DFT results

When Zr3Ta5C8 [R-3m] is calculated with MACE-MPA-0 (machine-learned potential), the average volume per atom is 11.8 Å³ per atom.
When TiMoSe4 [P-6m2] (+1% [0001] uniaxial strain) is calculated with GFN1-xTB (tight binding) (remark: doubtful: it relaxed to a cell whose proportions differ from the given one's by over 8%), the average volume per atom is 20.0 Å³ per atom.
When Al5P3As2 [R3m] is calculated with PET-OMat-S (machine-learned potential), the average volume per atom is 21.9 Å³ per atom.
We ran GGA-PBEsol on LaHO2 [P21/m] (ε_biax = -1.5% in the (001) plane) and found that its average volume per atom is 12.8 Å³ per atom.
We ran EAM (force field) on TaW4Mo3 [Cmmm] (+1% [010] uniaxial strain) and found that its average volume per atom is 16.1 Å³ per atom.
We ran GGA-PBEsol on HfTa2NbC4 [Cm] (ε_biax = -0.75% in the (001) plane) and found that its average volume per atom is 11.1 Å³ per atom.
Experimentally, unstrained AgBr (Fm-3m) has a volume of 24.07 Å³/atom (diffraction). When rock-salt silver bromide (ε_biax = +0.5% in the (111) plane) is calculated with GFN1-xTB (tight binding), the average volume per atom is 25.2 Å³ per atom.
We ran DFT-LDA on Cs2GeBrI5 [I4mm] and found that its average volume per atom is 36.7 Å³ per atom.